Computed values

DFT-PBEsol run on tetragonal CrPt4CoP (P4/mmm) (remark: doubtful) finished: elastic modulus C13 = 186.1 GPa, elastic modulus C33 = 306.1 GPa, elastic modulus C44 = 84.24 GPa, largest atomic spin magnetic moment = 2.559 μB, isotropic Poisson ratio (VRH) = 0.337, longitudinal acoustic velocity (polycrystalline average) = 4.732 km s⁻¹
PBEsol+D3 run on trigonal Na2CdSTe (P3m1) finished: elastic modulus C13 = 22.91 GPa, elastic modulus C33 = 44.43 GPa, elastic modulus C44 = 19.64 GPa, isotropic Poisson ratio (VRH) = 0.297, longitudinal acoustic velocity (polycrystalline average) = 3.659 km s⁻¹, transverse elastic wave velocity in the polycrystal = 1.968 km s⁻¹
DFT-PBEsol run on tetragonal Ti3WRu3Co (P4mm) finished: elastic modulus C13 = 205.3 GPa, elastic modulus C33 = 342.6 GPa, elastic modulus C44 = 100.1 GPa, largest atomic spin magnetic moment = 1.325 μB, isotropic Poisson ratio (VRH) = 0.326, longitudinal acoustic velocity (polycrystalline average) = 5.887 km s⁻¹
DFT-HSE06 run on tetragonal GdSc2ZnN (P4/mmm) finished: elastic modulus C13 = 38.25 GPa, elastic modulus C33 = 213.3 GPa, elastic modulus C44 = 69.94 GPa, largest atomic spin magnetic moment = 7.033 μB, isotropic Poisson ratio (VRH) = 0.227, longitudinal acoustic velocity (polycrystalline average) = 5.684 km s⁻¹
DFT-r2SCAN run on tetragonal CsRbMg2Bi2 (P4mm) finished: elastic modulus C13 = 10.20 GPa, elastic modulus C33 = 22.90 GPa, elastic modulus C44 = 6.70 GPa, isotropic Poisson ratio (VRH) = 0.244, longitudinal acoustic velocity (polycrystalline average) = 2.540 km s⁻¹, transverse elastic wave velocity in the polycrystal = 1.478 km s⁻¹
DFT-r2SCAN run on trigonal Li2ThBi2 (P-3m1) finished: elastic modulus C13 = 22.34 GPa, elastic modulus C33 = 64.81 GPa, elastic modulus C44 = 21.84 GPa, isotropic Poisson ratio (VRH) = 0.239, longitudinal acoustic velocity (polycrystalline average) = 3.052 km s⁻¹, transverse elastic wave velocity in the polycrystal = 1.786 km s⁻¹
DFT-PBEsol run on MnIr3Al2 (P-3m1) finished: elastic modulus C13 = 144.6 GPa, elastic modulus C33 = 455.4 GPa, elastic modulus C44 = 109.0 GPa, largest atomic spin magnetic moment = 3.376 μB, spin-orbit-induced magnetic anisotropy energy (positive for an easy axis) = 0.328 meV per atom, Ku = 3.918 MJ/m³
DFT-PBEsol run on InCoS2 (R-3m) finished: elastic modulus C13 = 34.54 GPa, elastic modulus C33 = 122.0 GPa, elastic modulus C44 = 15.92 GPa, isotropic Poisson ratio (VRH) = 0.341, longitudinal acoustic velocity (polycrystalline average) = 4.430 km s⁻¹, transverse elastic wave velocity in the polycrystal = 2.177 km s⁻¹
DFT-r2SCAN run on rhombohedral BeCd6Se7 (R3) finished: elastic modulus C13 = 37.69 GPa, elastic modulus C33 = 91.38 GPa, elastic modulus C44 = 16.03 GPa, isotropic Poisson ratio (VRH) = 0.349, longitudinal acoustic velocity (polycrystalline average) = 3.812 km s⁻¹, transverse elastic wave velocity in the polycrystal = 1.836 km s⁻¹
DFT-PBEsol run on tetragonal ordered MgSe0.2Te0.8 (I-4) finished: elastic modulus C13 = 33.71 GPa, elastic modulus C33 = 47.94 GPa, elastic modulus C44 = 17.47 GPa, isotropic Poisson ratio (VRH) = 0.356, longitudinal acoustic velocity (polycrystalline average) = 3.843 km s⁻¹, transverse elastic wave velocity in the polycrystal = 1.815 km s⁻¹
HISS run on tetragonal MnCoGe (I4mm) (remark: doubtful: it relaxed to a cell whose proportions differ from the given one's by over 8%) finished: elastic modulus C13 = 81.27 GPa, elastic modulus C33 = 127.9 GPa, elastic modulus C44 = 73.52 GPa, largest atomic spin magnetic moment = 4.238 μB, isotropic Poisson ratio (VRH) = 0.287, longitudinal acoustic velocity (polycrystalline average) = 4.885 km s⁻¹; vs observed: MnCoGe (hexagonal Ni2In-type, P63/mmc): ordered moment = 2.4 μB (for Mn, NMR)
DFT-r2SCAN run on tetragonal Ni8Mg (I4/mmm) finished: elastic modulus C13 = 142.3 GPa, elastic modulus C33 = 254.7 GPa, elastic modulus C44 = 129.6 GPa, largest atomic spin magnetic moment = 0.669 μB, isotropic Poisson ratio (VRH) = 0.282, longitudinal acoustic velocity (polycrystalline average) = 6.018 km s⁻¹
DFT-PBEsol run on trigonal CaBePH (P3m1) finished: elastic modulus C13 = 30.52 GPa, elastic modulus C33 = 105.5 GPa, elastic modulus C44 = 62.70 GPa, isotropic Poisson ratio (VRH) = 0.174, longitudinal acoustic velocity (polycrystalline average) = 7.832 km s⁻¹, transverse elastic wave velocity in the polycrystal = 4.922 km s⁻¹
DFT-r2SCAN run on tetragonal Fe2WCSn (P4/mmm) finished: elastic modulus C13 = 87.02 GPa, elastic modulus C33 = 478.8 GPa, elastic modulus C44 = 74.54 GPa, longitudinal acoustic velocity (polycrystalline average) = 5.514 km s⁻¹, transverse elastic wave velocity in the polycrystal = 3.051 km s⁻¹, Debye temperature derived from elastic moduli = 429.4 K
DFT-PBEsol run on HgFeRh4Al2 (P4/mmm) finished: elastic modulus C13 = 173.9 GPa, elastic modulus C33 = 272.9 GPa, elastic modulus C44 = 106.8 GPa, largest atomic spin magnetic moment = 3.226 μB, isotropic Poisson ratio (VRH) = 0.329, longitudinal acoustic velocity (polycrystalline average) = 5.410 km s⁻¹
DFT-PBEsol run on hexagonal LiZnAs (P63mc) finished: elastic modulus C13 = 23.72 GPa, elastic modulus C33 = 119.8 GPa, elastic modulus C44 = 37.58 GPa, isotropic Poisson ratio (VRH) = 0.251, longitudinal acoustic velocity (polycrystalline average) = 4.758 km s⁻¹, transverse elastic wave velocity in the polycrystal = 2.744 km s⁻¹